Computed values

monoclinic NaFeO2 (C2/m) by PBE -> V/N 10.9 A^3/atom [measured: NaFeO2 (Pna21): volume = 13.60 Å³/atom (diffraction)]
ω-Nb (P6/mmm) by PBEsol -> V/N 17.8 A^3/atom [measured: Nb (Im-3m): volume = 18.07 Å³/atom (diffraction)]
tetragonal Ga3O4Cl (P4/mmm) by MACE-MPA-0 (machine-learned potential) -> V/N 12.2 A^3/atom
tetragonal MnFePtCo (P4mm), biaxially strained by -1.2% in the (100) plane by PET-OMat-S (machine-learned potential) -> V/N 13.1 A^3/atom
Cs2SnI6 double perovskite by rVV10 -> V/N 43.7 A^3/atom [measured: volume = 43.67 Å³/atom (293 K, diffraction)]
rhombohedral ordered Sc0.8Al0.2N (R-3m) by PBEsol -> V/N 10.6 A^3/atom
tetragonal Ga2NAs (P-4m2) by PBE -> V/N 17.1 A^3/atom
monoclinic Ta6C5 (C2/m) by PET-OMat-S (machine-learned potential) -> V/N 12.1 A^3/atom
LaLuAl2O6 (P4/mmm), at 5 GPa by PET-OMAD-S (machine-learned potential) -> V/N 10.1 A^3/atom
rhombohedral HfWC2 (R-3m), biaxially strained by +2.4% in the (11-20) plane by PBE -> V/N 11.7 A^3/atom
tetragonal NbWAl6 (P4/mmm) by r²SCAN+SOC -> V/N 15.3 A^3/atom
HfZrO4 (Pc), -1.5% biaxial strain in the (001) plane by PET-OMAD-S+D3(BJ) (machine-learned potential) -> V/N 10.7 A^3/atom
hexagonal MoSeTe (P6_3mc), biaxially strained by -1.6% in the (0001) plane by LDA -> V/N 21.1 A^3/atom
rock-salt SnSe (Fm-3m) by PET-OMAD-S (machine-learned potential) -> V/N 26.3 A^3/atom [measured: volume = 27.27 Å³/atom (diffraction)]
IrMoO5 (Amm2), +4.5% biaxial strain in the (001) plane by PBE -> V/N 14.2 A^3/atom
hexagonal ordered Pd2Ge0.5Si0.5 (P-6), biaxially strained by -1.5% in the (0001) plane by r2SCAN -> V/N 14.5 A^3/atom
hexagonal GdFe6Ag2Sn4 (P6/mmm) by PBE+U -> V/N 17.1 A^3/atom
orthorhombic K2CuAs (Cmcm), biaxially strained by -2.25% in the (001) plane by PBE -> V/N 28.1 A^3/atom
rhombohedral CdGeO3 (R-3c), biaxially strained by +1% in the (0001) plane by MACE-MPA-0 (machine-learned potential) -> V/N 10.9 A^3/atom [measured: unstrained CdGeO3 (C2/c): volume = 12.98 Å³/atom (diffraction)]
rhombohedral ordered MgGe0.5Si0.5O3 (R3), biaxially strained by -3.6% in the (0001) plane by rigid-ion Morse (force field) -> V/N 9.1 A^3/atom
hcp Zn, uniaxial [0001] strain of +1% by r2SCAN -> V/N 14.5 A^3/atom [measured: unstrained Zn (P63/mmc): volume = 15.21 Å³/atom (diffraction)]
orthorhombic Ag3CuCo2Sn2 (Amm2) by PBEsol -> V/N 15.6 A^3/atom
tetragonal TaNbCN (P4/mmm), biaxially strained by +2.4% in the (100) plane by PBEsol -> V/N 11.1 A^3/atom
AuCuSn2 (R-3), +1% biaxial strain in the (0001) plane by PW91 -> V/N 22.2 A^3/atom